At the r2SCAN meta-GGA level, Pd3Ag3Sn2 in #25 (-2.4% isotropic strain within the (100) plane) shows a unit-cell parameter a of 4.821 angstrom, a lattice constant b of 5.718 angstrom, a cell parameter along the c axis of 4.894 angstrom, a calculated density of 10.83 g cm⁻³, a mean nearest-neighbour distance of 2.783 angstrom and a distance from silver to the closest atom in its first coordination shell of 2.759 angstrom. According to WC, PtTe in #225 has a calculated E_gap of 0.00 eV. Experiment gives PtTe (R-3m) a band gap of 0 eV (a metal, no gap). According to DFT (PBEsol), Li2SbNbO6 in #123 has a lowest zone-centre optic mode frequency (negative when imaginary) of -222.1 cm^-1. At the MACE-MPA-0 (machine-learned potential) level, FeCo4 in #139 (under uniaxial strain of +2% in the [100] direction) shows an average volume per atom of 11.3 A^3/atom. At the PET-OMAD-S (machine-learned potential) level, ZrTiGe2 in #59 shows an average volume per atom of 17.2 A^3/atom. According to DFT (PBE), niobium nitride (NbN) in #186 has a formation energy per atom of -0.75 eV/atom. When NbN (hexagonal) is measured, the formation enthalpy is -55.9 kcal/mol, or -1.21 eV/atom (298 K). At the DFT (PBE) level, BaHf3O6 in #155 (remark: doubtful: it includes the strain energy of another functional's geometry) shows a formation energy per atom of -2.94 eV/atom. According to DFT (PBEsol), TlGaPAs in #25 (+1.5% isotropic strain within the (001) plane) has an average volume per atom of 25.1 A^3/atom. According to SCAN, Ga3PSb2 in #156 has an electronic DOS in a window of about ±0.2 eV centered on the Fermi energy of 0.046 states/eV per atom. According to vdW-DF-cx, PbSe in P63/mmc has a polycrystalline shear wave velocity of 1.745 km s⁻¹ and an elastic Debye temperature θD of 187.2 K. As measured, PbSe (Fm-3m) has a transverse speed of sound of 1750 m/s, or 1.75 km/s (300 K, ultrasonic pulse-echo). As measured, PbSe (cubic, Fm-3m) has a Debye temperature of 138 K (single crystal). At the SevenNet-l3i5 (machine-learned potential) level, Hf2ZrSiO8 in #25 shows an average volume per atom of 10.8 A^3/atom. At the DFT (PBEsol) level, tetragonal ruthenium sesquisilicide (under uniaxial strain of -1.5% in the [001] direction) shows an average transverse strain of 0.433 %. At the DFT (PBEsol) level, Hf3W3Zr2C4 in #156 (+2.4% isotropic strain within the (0001) plane) shows an average volume per atom of 15.0 A^3/atom. According to r2SCAN meta-GGA, In3GaN4 in #221 has an average volume per atom of 12.0 A^3/atom. At the rSCAN level, zinc-blende InP in F-43m shows a polycrystalline shear modulus in the Voigt-Reuss-Hill approximation of 35.05 GPa, an E_Hill of 89.85 GPa, a C11 of 98.89 GPa, a C12 of 53.48 GPa and a C44 of 46.90 GPa. In experiments on it, the shear modulus is 34.3 GPa (isotropic average of measured elastic constants), the Young's modulus is 86 GPa, the C11 is 102.2 GPa (zinc-blende, single crystal, 298 K, average of three measurements, ultrasound velocity), the C12 is 57.6 GPa (single crystal, 298 K) and the C44 is 46 GPa. At the DFT-LDA level, Ga4PSb3 in #25 shows an average volume per atom of 25.6 A^3/atom. According to GFN1-xTB (tight binding), Ga2AlAs3 in I-4m2 has a compression modulus of 59 GPa. According to RPBE, antiperovskite Co3InN (under uniaxial strain of -1% in the [111] direction) has an average volume per atom of 11.6 A^3/atom. At the rev-vdW-DF2 level, h-BN in P63/mmc (at 0.5 GPa) shows an average volume per atom of 8.8 A^3/atom. As measured, BN (P63/mmc) at ambient pressure has a volume of 9.04 Å³/atom (diffraction). At the PBE+D3(BJ) level, Ga2AlB3N6 in #38 shows a calculated minimum direct band gap of 2.630 eV. According to SevenNet-l3i5+D3(BJ) (machine-learned potential), In6WO12 in #148 (under uniaxial strain of -0.5% in the [1-100] direction) has an energy relative to the unstrained structure of 0.137 meV/atom and a uniaxial normal stress (compression negative) of -0.689 GPa. At the PET-OMAD-S (machine-learned potential) level, TiMoCoAu in P4mm (+1.6% biaxial strain in the (001) plane) shows an average volume per atom of 14.6 A^3/atom. At the AM05 level, HfTiS4 in #115 (at 8 GPa) shows a calculated E_gap of 0.18 eV. According to HSEsol, a two-dimensional (2D) nanosheet of nickel phosphorus trisulfide (NiPS3) (remark: not the ground state) has a net magnetization of 0.40 μB/atom. At the DFT (PBEsol) level, CoNi2Si6 in #71 (uniaxially strained by +3% along [100], zero transverse strain) shows a mean nearest-neighbour distance of 2.317 angstrom, a distance from cobalt to the closest atom in its first coordination shell of 2.303 angstrom and a longest Co bond length in the first coordination shell of 2.342 angstrom. According to PET-OMAD-S (machine-learned potential), InGa5PAs5 in #156 has an average volume per atom of 23.2 A^3/atom. At the DFT (PBEsol) level, CdZnAsCl in #160 (at 1.5 GPa) shows a volume change of -4.189 %. According to PW91, rock-salt barium sulfide has a calculated E_gap of 2.16 eV. Experiment gives it a band gap of 3.81 eV (an indirect gap, at an unstated temperature). According to DFT (PBEsol), In5Ga3P3Sb5 in #6 (+1.2% isotropic strain within the (100) plane) has an average volume per atom of 29.1 A^3/atom. At the HSE06 hybrid DFT level, SiSn in #186 shows a calculated E_gap of 0.97 eV. At the MACE-MPA-0 (machine-learned potential) level, PdPTe in Cm (remark: doubtful: it relaxed to a cell whose proportions differ from the given one's by over 8%; without LO-TO splitting) shows a highest phonon wavenumber at q = 0 (without LO–TO splitting) of 196 cm^-1. At the DFT (PBE) level, spinel cadmium stannate shows a calculated density of 6.665 g cm⁻³, a mean nearest-neighbour distance of 2.103 angstrom, a unit-cell parameter a of 9.330 angstrom and a shortest Sn nearest-neighbor distance of 2.008 angstrom. When it is measured, a = 9.206 Å (cubic spinel).